Calculated properties

formula & symmetry & system & functional & result & measured \\
\hline
BeTe & F-43m & - & PBEsol on HSE06 bands with spin–orbit coupling & electron mobility at 300 K (mean over directions) 458.2 cm²/(V s); electron mobility at 300 K (in the strained plane, on average) 458.2 cm²/(V s); electron mobility at 300 K (normal to the strained plane) 458.2 cm²/(V s); hole mobility at 300 K (mean over directions) 620.8 cm²/(V s); hole mobility at 300 K (in the strained plane, on average) 620.8 cm²/(V s); hole mobility at 300 K (normal to the strained plane) 620.8 cm²/(V s) & hole mobility 20 cm²/(V s) (zincblende, 298 K) \\
AlBP$_2$ & R3m, No. 160 & - & PBEsol on HSE06 bands with spin–orbit coupling & electron mobility at 300 K (mean over directions) 460.0 cm²/(V s); electron mobility at 300 K (in the basal plane) 392.8 cm²/(V s); electron mobility at 300 K (along c) 594.4 cm²/(V s) & - \\
ordered Mg$_{0.5}$Zn$_{0.5}$Se & P3m1, No. 156 & -1% biaxial strain in the (0001) plane & PBEsol on HSE06 bands with spin–orbit coupling & electron mobility at 300 K (mean over directions) 480.2 cm²/(V s); electron mobility at 300 K (in the strained plane, on average) 498.5 cm²/(V s); electron mobility at 300 K (normal to the strained plane) 443.5 cm²/(V s); hole mobility at 300 K (mean over directions) 45.45 cm²/(V s); hole mobility at 300 K (in the strained plane, on average) 58.88 cm²/(V s); hole mobility at 300 K (normal to the strained plane) 18.60 cm²/(V s) & - \\
cassiterite (O$_2$Sn) & - & -0.8% biaxial strain in the (001) plane & PBEsol on HSE06 bands with spin–orbit coupling & electron mobility at 300 K (mean over directions) 335.6 cm²/(V s); electron mobility at 300 K (in the strained plane, on average) 286.4 cm²/(V s); electron mobility at 300 K (normal to the strained plane) 433.8 cm²/(V s) & unstrained O2Sn (P42/mnm): electron mobility 240 cm²/(V s) (single crystal, 295 K, Hall mobility, Hall effect) \\
zinc-blende GaSb & F-43m & +1.2% biaxial strain in the (001) plane & PBEsol on HSE06 bands with spin–orbit coupling & electron mobility at 300 K (mean over directions) 43970 cm²/(V s); electron mobility at 300 K (in the strained plane, on average) 42220 cm²/(V s); electron mobility at 300 K (normal to the strained plane) 47460 cm²/(V s); hole mobility at 300 K (mean over directions) 1997 cm²/(V s); hole mobility at 300 K (in the strained plane, on average) 1408 cm²/(V s); hole mobility at 300 K (normal to the strained plane) 3176 cm²/(V s) & unstrained GaSb (sphalerite, F-43m): hole mobility 1400 cm²/(V s) (298 K); unstrained GaSb (zinc blende, F-43m): electron mobility 5000 cm²/(V s) (298 K) \\
N$_2$SiZn & R-3m, No. 166 & +0.8% biaxial strain in the (0001) plane & PBEsol on HSE06 bands with spin–orbit coupling & electron mobility at 300 K (mean over directions) 143.6 cm²/(V s); electron mobility at 300 K (in the strained plane, on average) 141.4 cm²/(V s); electron mobility at 300 K (normal to the strained plane) 148.1 cm²/(V s) & - \\
GeMgN$_2$ & P3m1, No. 156 & -0.75% biaxial strain in the (0001) plane & PBEsol on HSE06 bands with spin–orbit coupling & electron mobility at 300 K (mean over directions) 580.5 cm²/(V s); electron mobility at 300 K (in the strained plane, on average) 626.3 cm²/(V s); electron mobility at 300 K (normal to the strained plane) 489.1 cm²/(V s) & - \\
wurtzite SZn & - & +1% biaxial strain in the (0001) plane & PBEsol on HSE06 bands with spin–orbit coupling & electron mobility at 300 K (mean over directions) 440.1 cm²/(V s); electron mobility at 300 K (in the strained plane, on average) 438.6 cm²/(V s); electron mobility at 300 K (normal to the strained plane) 443.2 cm²/(V s); hole mobility at 300 K (mean over directions) 38.48 cm²/(V s); hole mobility at 300 K (in the strained plane, on average) 38.67 cm²/(V s); hole mobility at 300 K (normal to the strained plane) 38.08 cm²/(V s) & unstrained SZn (cubic, F-43m): electron mobility 165 cm²/(V s) (300 K), hole mobility 0.001 m²/(V s) (298 K) \\
zinc-blende AlP & - & +2.4% shear strain between [110] and [001] & PBEsol on HSE06 bands with spin–orbit coupling & electron mobility at 300 K (mean over directions) 498.7 cm²/(V s); hole mobility at 300 K (mean over directions) 189.7 cm²/(V s) & unstrained AlP (zincblende, F-43m): electron mobility 80 cm²/(V s) (300 K, intrinsic) \\
beta-BiKS$_2$ & - & - & PBEsol on HSE06 bands with spin–orbit coupling & electron mobility at 300 K (mean over directions) 68.63 cm²/(V s); electron mobility at 300 K (in the basal plane) 92.61 cm²/(V s); electron mobility at 300 K (along c) 20.68 cm²/(V s) & - \\
antiperovskite Ca$_3$NSb & - & +2.4% uniaxial strain along [001] & PBEsol on HSE06 bands with spin–orbit coupling & electron mobility at 300 K (mean over directions) 187.7 cm²/(V s); electron mobility at 300 K (along the stress) 319.8 cm²/(V s); electron mobility at 300 K (across the stress, on average) 121.7 cm²/(V s); hole mobility at 300 K (mean over directions) 258.6 cm²/(V s); hole mobility at 300 K (along the stress) 181.8 cm²/(V s); hole mobility at 300 K (across the stress, on average) 297.0 cm²/(V s) & - \\
rutile GeO$_2$ & - & - & PBEsol on HSE06 bands with spin–orbit coupling & electron mobility at 300 K (mean over directions) 394.3 cm²/(V s); electron mobility at 300 K (in the basal plane) 347.9 cm²/(V s); electron mobility at 300 K (along c) 487.0 cm²/(V s); electron mobility at 300 K (in the strained plane, on average) 347.9 cm²/(V s); electron mobility at 300 K (normal to the strained plane) 487.0 cm²/(V s) & - \\
cubic BN & - & -1% biaxial strain in the (001) plane & PBEsol on HSE06 bands with spin–orbit coupling & electron mobility at 300 K (mean over directions) 1324 cm²/(V s); electron mobility at 300 K (in the strained plane, on average) 1139 cm²/(V s); electron mobility at 300 K (normal to the strained plane) 1694 cm²/(V s); hole mobility at 300 K (mean over directions) 503.8 cm²/(V s); hole mobility at 300 K (in the strained plane, on average) 478.0 cm²/(V s); hole mobility at 300 K (normal to the strained plane) 555.4 cm²/(V s) & unstrained BN (cubic, F-43m): electron mobility 200 cm²/(V s) (300 K), hole mobility 500 cm²/(V s) (300 K) \\
antifluorite Na$_2$Se & - & -2% biaxial strain in the (110) plane & PBEsol on HSE06 bands with spin–orbit coupling & electron mobility at 300 K (mean over directions) 108.2 cm²/(V s); electron mobility at 300 K (in the strained plane, on average) 108.8 cm²/(V s); electron mobility at 300 K (normal to the strained plane) 106.8 cm²/(V s) & - \\
wurtzite InN & - & - & PBEsol on HSE06 bands with spin–orbit coupling & electron mobility at 300 K (mean over directions) 4976 cm²/(V s); electron mobility at 300 K (in the basal plane) 5240 cm²/(V s); electron mobility at 300 K (along c) 4446 cm²/(V s); hole mobility at 300 K (mean over directions) 51.09 cm²/(V s); hole mobility at 300 K (in the basal plane) 56.30 cm²/(V s); hole mobility at 300 K (along c) 40.68 cm²/(V s) & electron mobility 3100 cm²/(V s) (300 K, Hall mobility, relatively pure samples), electron mobility 3200 cm²/(V s) (wurtzite), hole mobility 30 cm²/(V s) (wurtzite, 300 K) \\
sphalerite-type CdSe & - & - & PBEsol on HSE06 bands with spin–orbit coupling & electron mobility at 300 K (mean over directions) 750.2 cm²/(V s); hole mobility at 300 K (mean over directions) 50.62 cm²/(V s) & electron mobility 500 cm²/(V s) (β, single crystal, 300 K, largest measured, nearly pure), hole mobility 10 cm²/(V s) (zincblende, intrinsic) \\